the strontium vanadium oxide Sr3V2O8 (space group C2) (-0.8% biaxial strain in the (001) plane) was studied in PBEsol, where its V/N equals 13.7 Å^3/atom. When unstrained Sr3V2O8 (R-3m) is measured, the volume is 14.10 Å³/atom (diffraction). RbNaPo (space group P4/nmm) was studied in mBEEF, where its V/N equals 40.1 Å^3/atom. Within PBEsol, the chromium arsenide CrAs2 (space group Pnnm) (remark: not the ground state; doubtful) is found to have a V/N of 16.7 Å^3/atom. Within r²SCAN, the cesium rubidium palladium hydride CsRb3Pd2H8 (space group P-4) (at 2 GPa) is found to have a V/N of 19.6 Å^3/atom. Ga5Al2As5Sb2 (space group R3m) (+3% uniaxial strain along [0001]) was studied in r²SCAN, where its V/N equals 25.0 Å^3/atom. LaMnOTe2 (space group C2/m) was studied in PET-OMat-S (machine-learned potential), where its V/N equals 23.5 Å^3/atom. SrGeBr6 (space group R-3m) was studied in PET-MAD-S 1.6 (machine-learned potential), where its V/N equals 36.6 Å^3/atom. Within MACE-MPA-0 (machine-learned potential), the Fe-Ga-Al compound Fe6Ga2Al (space group C2/m) is found to have a V/N of 12.5 Å^3/atom. RuAu5 (space group C2/m) was studied in PET-OMat-S (machine-learned potential), where its V/N equals 17.3 Å^3/atom. Within optPBE-vdW, the manganese nitride Mn2N (space group Pbcn) (spins ferromagnetic) is found to have a V/N of 9.8 Å^3/atom. Al6BP7 (space group R3m) was studied in PET-OMat-S (machine-learned potential), where its V/N equals 19.6 Å^3/atom. the Hf-Cu-Cd compound HfCu4Cd (space group F-43m) was studied in LDA, where its V/N equals 13.4 Å^3/atom. Within PBEsol, ScCoBC (space group Pmm2) is found to have a V/N of 10.7 Å^3/atom. ZrTaV2GeSi (space group Pm) was studied in PBEsol, where its V/N equals 15.3 Å^3/atom. Within rVV10, C10H8N2O2Te (space group P-1) is found to have a V/N of 10.5 Å^3/atom. RuPt2Ni2Co5 (space group P4mm) was studied in PBEsol, where its V/N equals 11.9 Å^3/atom. Within PBEsol, the barium platinum silicide Ba2Pt6Si (space group C2/m) is found to have a V/N of 19.2 Å^3/atom. C14H14N4O6 (space group P-1) was studied in HSE06+D3, where its V/N equals 9.0 Å^3/atom. Measurements on it find a volume of 8.87 Å³/atom (100 K, diffraction). Within PBEsol, the Sc-Nb-Ru-In compound ScNbRuIn (space group P4mm) (-0.8% uniaxial strain along [100]) is found to have a V/N of 18.1 Å^3/atom. Within HISS+SOC, the La-Au-Li compound LaAu2Li2 (space group I4/mmm) (-0.8% biaxial strain in the (001) plane) is found to have a V/N of 21.3 Å^3/atom. the Co-Ni compound Co3Ni (space group R-3m) (-1.5% biaxial strain in the (0001) plane) was studied in PBEsol, where its V/N equals 10.2 Å^3/atom. Ba2ZrS2Te2 (space group I4/mmm) (-3% uniaxial strain along [001]) was studied in r²SCAN, where its V/N equals 31.2 Å^3/atom. the tantalum tin selenide TaSn3Se8 (space group P-3m1) was studied in rev-vdW-DF2, where its V/N equals 25.3 Å^3/atom. Within LDA, Fe3GaCd2 (space group P4/mmm) (remark: doubtful: it relaxed to a cell whose proportions differ from the given one's by over 8%) is found to have a V/N of 13.5 Å^3/atom. the calcium lead oxide CaPb2O5 (space group P-1) was studied in r²SCAN, where its V/N equals 14.8 Å^3/atom. the cesium mercury thallium chloride CsHgTlCl6 (space group P312) (+1% uniaxial strain along [11-20]) was studied in PBEsol, where its V/N equals 34.3 Å^3/atom. the rubidium ruthenium sulfide RbRuS2 (space group C2/c) (at 6 GPa) was studied in PBEsol, where its V/N equals 21.1 Å^3/atom. Within MACE-MPA-0 (machine-learned potential), the Cr-Ru compound Cr8Ru (space group I4/mmm) (+3% biaxial strain in the (001) plane) is found to have a V/N of 12.6 Å^3/atom. Within PBEsol, the manganese telluride MnTe (space group P63/mmc) (+1% biaxial strain in the (0001) plane) is found to have a V/N of 21.7 Å^3/atom. As measured, unstrained MnTe (P63/mmc) has a volume of 25.08 Å³/atom (diffraction). the potassium silver gold arsenide K3Ag2AuAs2 (space group P2/c) was studied in r²SCAN, where its V/N equals 27.6 Å^3/atom. CaAu3Ga (space group I4mm) was studied in PBEsol, where its V/N equals 20.2 Å^3/atom. In the lab, CaAu3Ga (Pa-3) shows a volume of 18.77 Å³/atom (273 K, diffraction). Within MACE-MPA-0 (machine-learned potential), Y3Ni4Zn2 (space group C2/m) is found to have a V/N of 17.5 Å^3/atom.